Simulation summary

compound	space group	system	method	computed bandgap [eV]	experiment
gold oxychloride	R-3, rhombohedral	-	HSE06+D3	2.45	-
Li5Si2B12	Cmcm, orthorhombic	non-spin-polarized	r2SCAN meta-GGA	0.00	-
BaTeF6	P-1, triclinic	-	r2SCAN+rVV10	4.63	-
copper titanium niobium oxide (Cu2Ti3Nb2O12)	P21/c, monoclinic	non-spin-polarized	HSE06 hybrid DFT	1.88	-
wurtzite gallium arsenide	P63mc, hexagonal	-	HSE06 hybrid DFT	1.35	GaAs (F-43m): band gap 1.4 eV (300 K)
iron vanadium sulfide (FeV2S4)	C2/m, monoclinic	-	r2SCAN meta-GGA	0.00	-
Pd2PtAl6 intermetallic	P-3m1, trigonal	-	r2SCAN meta-GGA	0.00	-
magnesium niobium boride (MgNbB4)	Pmma, orthorhombic	-	r2SCAN meta-GGA	0.00	-
bismuth pyrotitanate	I-42d, tetragonal	-	r2SCAN+rVV10	2.80	Bi2Ti2O7 (pyrochlore, Fd-3m): band gap 2.8 eV (approximate)
sodium copper hydride (Na3CuH4)	I-42m, tetragonal	-	HSE06 hybrid DFT	2.79	-
AgPbZrVO6	R3m, rhombohedral	-	DD-RSH-CAM with spin-orbit coupling	3.38	-
2H-tungsten ditelluride	P63/mmc, hexagonal	-	DD-r2SCANH with spin-orbit coupling	1.01	WTe2 (1T'): band gap 0.06 eV (monolayer, film, epitaxial, approximate, spin-orbit gap, STS and ARPES)
barium copper niobium oxide (Ba2CuNbO6)	Fm-3m, cubic	-	r2SCAN+U	0.91	-
rubidium potassium mercury germanide (RbKHgGe)	Ama2, orthorhombic	-	HSE06 hybrid DFT	0.50	-
magnesium cadmium tin phosphide (MgCdSn2P4)	I-4, tetragonal	-	HSE06 hybrid DFT	1.67	-
iron palladium oxide (FePd15O16)	Fmmm, orthorhombic	-	r2SCAN+U	0.00	-
W29Si40Bi8As2	P4/mmm, tetragonal	-	r2SCAN meta-GGA	0.00	-
silicon phosphide	P63/mmc, hexagonal	start: r²SCAN	GW (G₀W₀@r2SCAN)	1.16	SiP (Cmc21): band gap 1.71 eV
As2Te2Se	R-3m, rhombohedral	-	HSE06+D3	0.76	As2Te2Se (amorphous): optical gap 0.89 eV (optical absorption edge)
zinc-blende manganese telluride	-	-	HSE06 hybrid DFT	2.79	MnTe (zincblende, F-43m): band gap 3.2 eV (film, s-p bandgap, MBE epilayer, optical reflectance)
tungsten molybdenum sulfide (WMoS4)	P-6m2, hexagonal	-	HSE06 hybrid DFT	1.34	WMoS4 (alloy, P63/mmc): band gap 1.4 eV (photoluminescence at ambient conditions)
K2Hg2Cd4Te7	P42nm	-	HSE06 hybrid DFT	1.75	-
Na2O2	P-62m	-	HSE06 hybrid DFT	3.95	-
MgSiTe5	I-4, tetragonal	-	HSE06 hybrid DFT	1.73	-